PET-MAD-S 1.6 (machine-learned potential) run on GeSi2 in I4_1/amd, under an applied pressure of 1 GPa finished: average lattice thermal conductivity at room temperature = 67.46 W m-1 K-1, lattice contribution to the thermal conductivity normal to the c axis at room temperature = 78.06 W m-1 K-1, lattice contribution to the c-axis thermal conductivity at room temperature = 46.28 W m-1 K-1, isotopically pure lattice thermal conductivity κ_pure at room temperature, averaged over x, y and z = 78.66 W m-1 K-1
DFT-PBEsol run on RbZnAs in P63/mmc finished: calculated direct band gap = 0.292 eV
PET-OMAD-S (machine-learned potential) run on SnCdK2Cl6 in R-3 finished: Voigt–Reuss–Hill shear modulus = 6.67 GPa, aggregate Young's modulus Y (VRH) = 18.45 GPa, elastic stiffness constant C11 = 44.50 GPa, elastic stiffness constant C12 = 27.44 GPa, elastic stiffness constant C13 = 20.58 GPa, elastic stiffness constant C33 = 26.71 GPa
DFT-r2SCAN run on Ga6InN4Sb3 in Cm finished: N(E) within ~0.4 eV of EF = 0.220 states/eV per atom
DFT-PBEsol run on Ga5InN6 in P3m1 finished: lowest optical phonon frequency at Γ (imaginary shown as negative) = 59.67 cm⁻¹
MACE-MPA-0 (machine-learned potential) run on ZnMgGe2As4 in I-4 finished: elastic stiffness constant C44 = 31.11 GPa, ν (Hill average) = 0.334, longitudinal wave velocity of the polycrystalline aggregate = 4.397 km/s, polycrystalline transverse sound velocity = 2.193 km/s, Debye temperature (elastic) = 252.0 K
DFT (LDA) run on InCuCaBa in R3m finished: N(E) within ~0.2 eV of EF = 0.737 states/eV per atom, ⟨vF⟩ = 3.341 10⁵ m/s
BEEF-vdW run on cubic AlN in F-43m (remark: without LO-TO splitting) finished: maximum zone-center phonon frequency (no LO-TO splitting) = 639 cm⁻¹; vs observed: AlN (F-43m): highest zone-centre phonon = 646 cm⁻¹ (film, infrared spectroscopic ellipsometry)
DFT-PBEsol run on CoIrNb in P6_3/mmc, +1.2% uniaxial strain parallel to [11-20] (remark: without LO-TO splitting) finished: maximum zone-center phonon frequency (no LO-TO splitting) = 255 cm⁻¹
DFT-PBEsol run on KNaLi2S2 in P4mm finished: lowest optical phonon frequency at Γ (imaginary shown as negative) = 106.9 cm⁻¹
DFT-PBEsol run on Ru3Sc2Hf in P4/mmm finished: bulk modulus K = 174 GPa
DFT-PBEsol run on CdAs2 in I4122, -2.4% uniaxial strain along [110], other dimensions held finished: calculated bandgap energy = 0.2 eV; vs observed: unstrained CdAs2 (I4122): band gap = 1.0 eV (approximate value, crystalline)
r²SCAN+rVV10 run on AlGa3PAs3 in R3m, -2.4% biaxial strain parallel to (11-20) finished: volume = 21 Å3/atom
DFT-r2SCAN run on Al2Rh3Fe in P4/mmm, +3% [100] uniaxial strain, lateral dimensions fixed finished: average distance from each atom to its closest neighbor = 2.603 Å, shortest Fe–neighbor distance in the first coordination shell = 2.618 Å, maximum first-shell bond length around iron = 2.618 Å
MACE-MPA-0 (machine-learned potential) run on Ir2CaBaGe6 in Amm2, under an applied pressure of 12 GPa (remark: without LO-TO splitting) finished: maximum zone-center phonon frequency (no LO-TO splitting) = 282 cm⁻¹
r²SCAN+D3(BJ) run on Au2AsPSe8 in C2 (remark: doubtful) finished: hole effective mass (harmonic mean over directions) = 1.243 m₀
SevenNet-0+D3(BJ) (machine-learned potential) run on Tl4LiF5 in I4/m finished: bulk modulus K = 20 GPa
BEEF-vdW run on BiBa4SbO8 in Cmmm finished: ΔHf = -2.3 eV atom⁻¹
DFT-r2SCAN run on kyawthuite (SbBiO4) finished: ΔHf = -1.5 eV atom⁻¹
optB88-vdW run on InSb3SSe5 in Cm (remark: doubtful: it includes the strain energy of another functional's geometry) finished: ΔHf = -0.3 eV atom⁻¹
HSE12s run on In2Te5 in I4/m, -4.5% biaxial strain parallel to (001) finished: lowest optical phonon frequency at Γ (imaginary shown as negative) = 44.31 cm⁻¹
SCAN run on PtCoNi2Si2 in P4mm finished: N(E) within ~0.2 eV of EF = 0.551 states/eV per atom
DFT-HSE06 run on Ba4MgTe5 in R-3m finished: calculated direct band gap = 2.587 eV, hole effective mass (harmonic mean over directions) = 0.490 m₀, Voigt–Reuss–Hill shear modulus = 14.84 GPa, aggregate Young's modulus Y (VRH) = 38.70 GPa, elastic stiffness constant C11 = 46.77 GPa, elastic stiffness constant C12 = 26.19 GPa
MACE-MPA-0 (machine-learned potential) run on Na2H2ClF3 in Pm, +4.5% biaxial strain parallel to (001) (remark: without LO-TO splitting) finished: maximum zone-center phonon frequency (no LO-TO splitting) = 1715 cm⁻¹
DFT-PBEsol run on alpha-V2O5 in Pmmn, +3% biaxial strain in the (100) plane, other dimensions held finished: strain energy Es = 9.596 meV per atom, mean in-plane stress (negative in compression) = 3.730 GPa
DFT-r2SCAN run on Ba4SbTe2Cl in I4/mmm (remark: doubtful) finished: electron effective mass m* = 0.39 m₀
DFT-HSE06 run on SnBiO2I in I4mm finished: calculated direct band gap = 2.678 eV, hole effective mass (harmonic mean over directions) = 1.123 m₀
rVV10 run on Mo3TiS6Te2 in P3m1, +1.5% biaxial strain parallel to (0001) finished: N(E) within ~0.4 eV of EF = 0.240 states/eV per atom, strain energy Es = 5.779 meV per atom, mean in-plane stress (negative in compression) = 2.875 GPa
WC run on Li4K4SeSTe2 in I4mm finished: volume = 26 Å3/atom
DFT-PBEsol run on IrMgSb in F-43m finished: volume = 20 Å3/atom
DFT-HSE06 run on Al5AgTi in P4/mmm (remark: without LO-TO splitting) finished: maximum zone-center phonon frequency (no LO-TO splitting) = 327 cm⁻¹
MACE-MPA-0 (machine-learned potential) run on AuLi3Se2 in R-3c (remark: without LO-TO splitting) finished: maximum zone-center phonon frequency (no LO-TO splitting) = 283 cm⁻¹